Calculated properties

DFT (PBE) predicts that In4P3As (Amm2) has a density of 4.786 g/cm³, a mean distance to the nearest neighbour of 2.592 Å, a lattice constant a of 4.255 Å, a lattice constant b of 8.508 Å, a lattice constant c of 12.02 Å and a mean distance from the In site to its 4 nearest neighbours of 2.605 Å.
DFT (PBE) gives Ba2ZrSnO6 (P4/mmm) (at 12 GPa) a static permittivity of 22.8.
PET-MAD-S 1.6 (machine-learned potential) predicts that Cs3TiF7 (P4/mbm) (-2.4% isotropic strain within the (001) plane) has an energy relative to the unstrained cell of 2.869 meV/atom and a mean in-plane stress, positive in tension of -1.015 GPa.
PET-OMAD-S (machine-learned potential) predicts that AlSb (F-43m) has a shear modulus (Hill average) of 29.40 GPa, a Young's modulus (Hill average) of 73.12 GPa and an energy relative to the I-4m2 structure of -163.1 meV/atom. When AlSb (F-43m) is measured, the shear modulus is 31.9 GPa and the Young's modulus is 83 GPa (polycrystal, 298 K).
rev-vdW-DF2 predicts that CdI2-type FeI2 ((0001) in-plane biaxial strain of -4.5%, no out-of-plane cell relaxation) (remark: doubtful: the average over energy may be far from the value at the Fermi level itself, and can even change the other way) has a density of states within about 0.4 eV of the Fermi level of 1.066 states/eV per atom.
DFT (PBEsol) predicts that ordered BeTe0.5S0.5 (P-4m2) has a mean electron mass of 0.34 electron masses.
HSEsol predicts that BiSbTe3 (R3m) (at 4.5 GPa) has a calculated band gap of 0.16 eV.
DFT (PBEsol) gives InAl2As3 (P3m1) an energy of formation of -0.33 eV per atom.